Computed values

When chalcopyrite MgSiAs2 (space group I-42d) is calculated with HSEsol, the average volume per atom is 23.0 Å^3/atom.

We ran r²SCAN on tetragonal La₄GeS₃ (space group I4/mmm, #139) and found that its average volume per atom is 27.0 Å^3/atom.

When UFeSi (Pnma) is measured, the volume is 16.23 Å³/atom (diffraction). When orthorhombic uranium iron silicide (UFeSi) (space group Pnma, #62) is calculated with r²SCAN, the average volume per atom is 16.6 Å^3/atom.

We ran r²SCAN on orthorhombic hafnium titanium nitride (HfTi₂N) (space group Cmmm, #65) and found that its average volume per atom is 14.8 Å^3/atom.

When orthorhombic Hf₄BN₂ (space group Cmcm, #63) is calculated with r²SCAN, the average volume per atom is 13.6 Å^3/atom.

When SbO(AsO4) (P212121) is measured, the volume is 14.04 Å³/atom (diffraction). We ran r²SCAN on SbO(AsO4) (space group P212121) and found that its average volume per atom is 14.2 Å^3/atom.

Measurements on SrGa2Te4 (Cccm) find a volume of 32.54 Å³/atom (diffraction). We ran r2SCAN+rVV10 on orthorhombic strontium gallium telluride (SrGa₂Te₄) (space group Cccm, #66) and found that its average volume per atom is 32.8 Å^3/atom.

We ran r2SCAN+rVV10 on monoclinic silver zinc gallium telluride (AgZnGaTe₃) (space group Cm, #8) and found that its average volume per atom is 29.6 Å^3/atom.

When Fe4Al3 (space group I4/mmm) is calculated with r²SCAN, the average volume per atom is 12.7 Å^3/atom.

When trigonal scandium hafnium nitride (ScHfN) (space group P3m1, #156) is calculated with r²SCAN, the average volume per atom is 15.7 Å^3/atom.

In the lab, Pr5Si4 (P41212) shows a volume of 25.97 Å³/atom (diffraction). We ran r²SCAN on tetragonal praseodymium silicide (Pr₅Si₄) (space group P4₁2₁2, #92) and found that its average volume per atom is 27.1 Å^3/atom.

As measured, NaSi2N3 (Cmc21) has a volume of 10.59 Å³/atom (293 K, diffraction). When NaSi2N3 (space group Cmc21) is calculated with r²SCAN, the average volume per atom is 10.5 Å^3/atom.